| Compound | Space group | System | Functional | Remark | Result | experimental value |
|---|---|---|---|---|---|---|
| Ti2VGe6 | C222 | (001) surface, 13.4 Å film | DFT-r2SCAN | - | workfunction 3.95 eV | - |
| PbVAsO6 | P312 | neutral Li interstitial, 27-atom cell | optB88-vdW+SOC | - | total magnetization of the cell 0.999 μ_B; largest single-site spin moment (m_max) 0.318 μ_B; maximum magnitude of the site-projected orbital moment 0.001 μ_B | - |
| cubic Mn3Sn | Fm-3m, no. 225 | - | PET-OMat-S (machine-learned potential) | not the ground state | atomic volume 13.8 Å3/atom | Mn3Sn (P63/mmc): volume 15.77 Å³/atom (diffraction) |
| cubic Ir4Rh4Zn4AlIn3 | P-43m, no. 215 | - | MACE-MPA-0 (machine-learned potential) | - | atomic volume 15.1 Å3/atom | - |
| tetragonal TiRh2Al | I4/mmm, no. 139 | v_{Rh}^0, 32-atom cell, from the pure elements | r2SCAN+SOC | doubtful: it includes the strain energy of another functional's geometry | energy of formation 2.47 eV | - |
| CaHfS3 | Pnma | (100) surface, 10.4 Å film | DFT-PBEsol | - | surface energy σ 0.73 J/m² | - |
| Ta6Nb | R-3 | - | DFT-PBEsol | - | theoretical E_g 0.00 eV | - |
| Ca7CuPt2O12 | C2 | H substituting for O (site 3 of 6), 1 in 24 | AK13 | - | total magnetization of the cell 1 μ_B; largest single-site spin moment (m_max) 0.560 μ_B | - |
| trigonal ZrSnS3Te | P3m1, no. 156 | - | r2SCAN+D3(BJ) | - | lattice parameter a 3.741 Å; c-axis length 12.39 Å | - |
| tetragonal Pb4S2SeTe | P4mm, no. 99 | - | DFT-HSE06 | - | theoretical E_g 0.80 eV | - |
| MgVO3 | Cmcm | Ga substituting for V, 1 in 6 | DFT-r2SCAN | - | total magnetization of the cell 4 μ_B; largest single-site spin moment (m_max) 0.743 μ_B | - |
| tetragonal Pd2Si(100) | P4/nmm, no. 129 | 5.6 Å film | DFT (LDA) | - | workfunction 4.74 eV | Pd2Si (P-62m): work function 5.1 eV |